DFT results

Experiment gives WP (Pnma) a density of 12.3 g/cm³ (MnP-type). At the DFT-r2SCAN level, MnP-type WP (Pnma) shows a density of 12.27 g/cm³, an energy above competing phases of 34 meV/atom, a cohesive energy of 6.07 eV/atom and a states at Fermi level of 0.37 per eV per atom.

At the r²SCAN+rVV10 level, the (10-14) surface of LiTlO2 (R-3m) shows a surface energy of 0.7 J/m².

At the DFT-PBEsol level, the strained Rh/Co$_2$/Re$_1$/Ag$_1$ heterostructure (ε = +0.5%) shows a strain energy of magnet and cap of 1.49 J/m².

At the DFT-r2SCAN level, the (110) face of B2 AgCd shows a work function of 4.4 eV.

According to DFT-PBE, the (101) face of Ir$_2$SiB$_2$ (I4/mmm) has a surface energy of 1.3 J/m².

At the vdW-DF-cx level, La$_2$BiI$_2$ (P$\bar{3}$m1) shows a density of 6.29 g/cm³, an energy above competing phases of 3 meV/atom and a states at Fermi level of 0.41 per eV per atom.

At the DFT-r2SCAN level, LuU$_2$Zr$_2$C$_5$ (R$\bar{3}$m) shows a largest atomic moment of 0.90 μB, a magnetisation of 0.00 T, a size of the spin polarisation at Fermi level of 0.0 % and a lead of parallel spins over the best other order of -16 meV per magnetic atom.

According to r²SCAN+U, at the ground state's structure, SrBrCl (Pnma) has an estimated depth of Eu²⁺'s 5d level below the conduction band of 0.69 eV.

At the DFT-PBE level, Co$_2$NiGa$_3$ (P$\bar{3}$m1) shows a formation energy of -0.3 eV per atom.

At the ΔSCF with r²SCAN level, hBN with C on B(0,0) B(1,-1) B(2,0) N(-1,-1) N(0,0) N(1,-1) and O on N(-1,-2) and Be on B(0,-1) at (−1, −1)% strain shows a triplet above the ground state of 1.34 eV.

At the DFT-PBE level, B2 TaRu (Pm$\bar{3}$m) shows a formation energy of -0.3 eV per atom.

At the r²SCAN+rVV10 level, the (110) face of Zr$_2$ReNi (Fm$\bar{3}$m) shows a work function of 4.2 eV.

At the r²SCAN+rVV10 level, half-Heusler HfIrSb (F-43m) shows a density of 13.21 g/cm³, an energy above competing phases of -273 meV/atom and a cohesive energy of 6.72 eV/atom.

According to DFT-r2SCAN, Na$_9$Li$_{19}$Si$_7$O$_{28}$ (P1) has a volume of 10 Å³ per atom.

At the DFT code (PBEsol) level, HfO2: monoclinic HfO2 with 1 O and 4 H added, in charge state +2, structure 0f581f shows an energy from the start of -0.58 eV.

According to the Hubbard-I limit (on PBEsol, with multiplets scaled to measurement), PrAlH6 (R-3m) has a f ion's valence in the Hubbard-I limit of 3 and an energy to bring an electron from the filled bands into the f shell, in the Hubbard-I limit of 4.0 eV.

At the HSE (33% exact exchange) defect energies in mass action level, GaAs, doped with 10^18.4 cm⁻³ Zn, grown at 400 °C with anion share 0.6 shows a log10 of the holes per cm³ of 18.40, a log10 of the solubility per cm³ of 18.95 and a supersaturation of -0.149 eV.

According to DFT-r2SCAN, YRhSb (F$\bar{4}$3m) has a volume of 23 Å³ per atom.

At the DFT-PBE level, the (0001) surface of MoP (P-6m2) shows a work function of 5.3 eV.

At the r²SCAN+rVV10 level, Cs$_2$AgBr$_3$ (Pnma) shows a formation energy of -1.5 eV per atom.

At the r²SCAN+rVV10 level, LiAlTe2 (Pnma) shows a volume of 30 Å³ per atom.

At the BEEF-vdW level, rock-salt ScSb (Fm-3m) shows a calculated band gap of 0.0 eV.

At the VASP (PBEsol with hybrid band edges) level, beryllium-doped GaAs with a dopant concentration of 10^18.5 cm⁻³, annealed at 550 °C after growth at 1000 °C, an anion share of 0.57 and a hydrogen partial pressure of 10^−1 bar shows a log10 of the holes per cm³ of 18.50, a log10 of the compensating charge per cm³ of 15.99 and a supersaturation of -0.971 eV.

According to r²SCAN+rVV10, CuHg$_2$AlTe$_4$ (I$\bar{4}$2m) has a calculated band gap of 0.5 eV.

At the VASP (PBEsol with hybrid band edges) level, gallium-doped germanium with a dopant concentration of 10^20.15 cm⁻³, grown at 520 °C under a hydrogen partial pressure of 10^−1 bar and subsequently annealed at 300 °C shows a log10 of the holes per cm³ of 20.15, a log10 of the compensating charge per cm³ of 12.14 and a supersaturation of -0.0761 eV.

At the DFT-PBE level, hydrogen at 480 °C in tungsten with 4 vacancies per million lattice sites shows a migration barrier of 0.159 eV and a trap's binding energy of 1.29 eV.

According to DFT-r2SCAN, Pt$_3$P$_2$ (P6/mmm) has a volume of 20 Å³ per atom.

At the DFT-r2SCAN level, beta-Li$_2$TiO$_3$ shows an electron self-trapping energy of 0.70 eV, a depth of the self-trapped electron's level of 1.81 eV and a depth of the level of an electron self-trapped on Ti of 1.81 eV.

According to DFT-PBE, CsCl-type MgRh (Pm$\bar{3}$m) has a formation energy of -0.4 eV per atom.

At the DFT-HSE06 level, SrSnS$_2$ (P2$_1$/m) shows a calculated band gap of 0.7 eV.

According to VASP (PBE+U), Sr incorporated into Ga$_{30}$In$_6$N$_{36}$ has a level above the valence edge of 0.8708 eV, a barrier to hole capture of 0.0852 eV, a log10 of the hole capture coefficient of -6.70 cm³/s and a radiative electron capture coefficient of 0.0576 10⁻¹³ cm³/s.

At the DFT-r2SCAN level, Ti4Sn2C3 (R-3m) shows a volume of 14 Å³ per atom.